ordered W₀.₂₅Mo₀.₇₅N [P2/m, monoclinic], -1.2% biaxial strain in the (010) plane by r²SCAN → longest Mo–neighbour distance in the first coordination sphere 2.176 Å, relative change in the (010) interplanar spacing 0.926 %
ordered In₀.₇₅Ga₀.₂₅N [Cm, monoclinic], Cm order with 46% unlike pairs by r²SCAN → configurational energy relative to the ordered Cm structure containing 42% unlike pairs -13.20 meV atom⁻¹
Mo₄WTa₃N₄ [P4mm, tetragonal] by PET-MAD-S 1.6 (machine-learned potential) → ΔE_f -0.71 eV atom⁻¹
anatase-type zirconium oxide [I4₁/amd, tetragonal] by SevenNet-0+D3(BJ) (machine-learned potential) (remark: without LO-TO splitting) → highest phonon wavenumber at q = 0 (without LO–TO splitting) 598 cm⁻¹; vs experiment: ZrO2 (monoclinic, P21/c): highest zone-centre phonon = 753 cm⁻¹ (powder, Raman spectroscopy)
AlGa₂LuO₆ [Cm, monoclinic] by GGA-PBEsol → ΔE_f -2.64 eV atom⁻¹
CdPdY [F-43m, cubic] by DFT-LDA → ΔE_f -0.57 eV atom⁻¹
SrCeO3 [P3m1] by GGA-PBEsol → directionally averaged hole effective mass (harmonic mean) 2.970 m_0
Pb2NbTiO6 [P4/mmm], +2.4% biaxial strain in the (110) plane by DFT-LDA (remark: doubtful: the k-mesh, or the interpolation on it, may be too coarse) → density of states N(E) averaged over approximately E_F ± 0.2 eV 0.235 states/eV per atom
Co₃Ti₃Ge₂Si [P-6, hexagonal] by MS2 → density of states N(E) averaged over approximately E_F ± 0.2 eV 0.642 states/eV per atom
Ni₃CoSi₄ [Pmc2₁, orthorhombic], +2.4% biaxial strain in the (001) plane by GFN1-xTB (tight binding) (remark: doubtful: it relaxed to a cell whose proportions differ from the given one's by over 8%) → cell volume per atom 13.7 Å3/atom
cubic perovskite calcium titanium oxide, +1% biaxial strain in the (001) plane by HSEsol → calculated minimum direct energy gap 3.762 eV; vs experiment: unstrained CaTiO3 (orthorhombic perovskite, Pnma): smallest direct gap = 3.5 eV (Gamma-Gamma, approximate)
ordered Hf₀.₅Ti₀.₅O₂ [Pmmn, orthorhombic], at 8 GPa by optB88-vdW → directionally averaged hole effective mass (harmonic mean) 1.105 m_0
HfSi₅N₈ [I-4, tetragonal] by HSE06@PBE → calculated minimum direct energy gap 4.914 eV
W₃NbS₃Se₅ [Pm, monoclinic], +3.6% biaxial strain in the (001) plane, other dimensions held by DFT-LDA → density of states N(E) averaged over approximately E_F ± 0.4 eV 0.240 states/eV per atom
β-PtTi by SevenNet-0 (machine-learned potential) (remark: without LO-TO splitting) → highest phonon wavenumber at q = 0 (without LO–TO splitting) 80 cm⁻¹
CdPbRb₂Cl₆ [P4/mmm, tetragonal] by SevenNet-l3i5 (machine-learned potential) → cell volume per atom 33.6 Å3/atom
chromium mononitride (CrN) [I4/mmm, tetragonal] by GGA-PBEsol → a-axis length 2.884 Å, unit-cell parameter c 4.059 Å, volumetric mass density 6.493 g/cc, mean nearest-neighbour (NN) spacing 2.030 Å; vs experiment: CrN (fcc, Fm-3m): density = 6.12 g/cm³
CuSnO₂ [P4mm, tetragonal] by DFT-LDA (remark: without LO-TO splitting) → highest phonon wavenumber at q = 0 (without LO–TO splitting) 564 cm⁻¹
GeSiCSn [Pmm2, orthorhombic] by r²SCAN → a-axis length 3.179 Å, lattice parameter b 4.024 Å, unit-cell parameter c 5.647 Å, volumetric mass density 5.320 g/cc, mean nearest-neighbour (NN) spacing 2.112 Å
bismuth chromite (BiCrO₃) [R32, rhombohedral] by GGA-PBEsol (remark: without LO-TO splitting) → highest phonon wavenumber at q = 0 (without LO–TO splitting) 597 cm⁻¹
lithium metaborate (LiBO₂) [P2₁/c, monoclinic] by GGA-PBEsol → minimum first-shell distance around O 1.332 Å, longest O–neighbour distance in the first coordination sphere 1.412 Å
cubic perovskite lead zirconium oxide by revPBE → cell volume per atom 14.8 Å3/atom; vs experiment: PbZrO3 (Pbam): volume = 14.27 Å³/atom (100 K, diffraction)
VNb₂Ta₃N₆ [P-6, hexagonal] by PET-OMAD-S (machine-learned potential) → cell volume per atom 10.9 Å3/atom
Al₅CuMoW [P4/mmm, tetragonal], +0.8% biaxial strain in the (001) plane by GGA-PBE (remark: doubtful) → density of states N(E) averaged over approximately E_F ± 0.2 eV 0.133 states/eV per atom, mean biaxial stress (tension positive) 2.767 GPa